DFT results

CsCl-type CoAl, using the CoFe cell parameters / EAM (force field) / bulk modulus 266 GPa [experiment: unstrained CoAl (Pm-3m): bulk modulus = 162 GPa]